formula  space group  system  expt.  theory  remark  result
Ga2AlB2P5  R3m  -  -  SCAN+rVV10  -  theoretical smallest direct gap 1.102 eV
CdHg4Se3Te2  Imm2  +1.6% biaxial strain in the (001) plane  -  Stillinger-Weber (force field)  -  energy relative to the unstrained cell 2.777 meV/atom; mean in-plane stress, positive in tension 0.910 GPa
TaSi4C5  Cm  -  -  HISS+SOC  -  density of states within about 0.2 eV of the Fermi level 0.108 states/eV per atom
MnNi3S4  P-43m  -2.25% biaxial strain in the (110) plane  -  DFT-PBEsol  -  volume 16 Å³ per atom
CsK2Tl3I6  Cm  -  -  LAK  doubtful: it includes the strain energy of another functional's geometry  energy of mixing from KTlI2 and CsTlI2 in the R3m structure 4.020 meV/atom
ZnCd3SSe2Te  Cm  -  -  DFT-r2SCAN  -  electron effective mass 0.11 electron masses
CdZn3W4O16  P2  on the lattice of MgZn3W4O16  -  CAM-B3LYP  -  theoretical band gap 7.5 eV
InAl3N3As  R3m  +1.5% biaxial strain in the (0001) plane, other dimensions held  -  MACE-MPA-0 (machine-learned potential)  -  energy relative to the unstrained cell 5.453 meV/atom; mean in-plane stress, positive in tension 3.907 GPa
Hg3S2Se  P31m  -  -  DFT-PBEsol  without LO-TO splitting  highest zone-center phonon 270 cm⁻¹
AuIn3P2Te2  P-4m2  -  -  GAM  -  volume 31 Å³ per atom
Y4Al3GaO12  P-1  -  -  DFT-r2SCAN  -  highest zone-centre vibration of the computed cell 723.7 cm⁻¹; energy of mixing from YGaO3 and YAlO3 in the Pnma structure 4.485 meV/atom
Cd2ZnO3  Cc  at 2.5 GPa  -  r2SCAN+D4  -  theoretical smallest direct gap 0.203 eV
LiNbOsSn  F-43m  -  -  DFT-HSE06  -  theoretical smallest direct gap 1.920 eV
MgGa2Se4  Fd-3m  on the lattice of MgSc2Se4  unstrained MgGa2Se4 (defect chalcopyrite-like, tetragonal, I-4): band gap = 2.96 eV (powder, 300 K, UV-Vis-NIR diffuse reflectance)  AM05  -  theoretical smallest direct gap 0.435 eV
MoNi3  Pmmm  -  -  rSCAN  -  formation energy 0.0 eV per atom
SnTe  Cmc21  -  SnTe (Fm-3m): band gap = 0.3 eV (0 K)  HSEsol  -  theoretical smallest direct gap 1.041 eV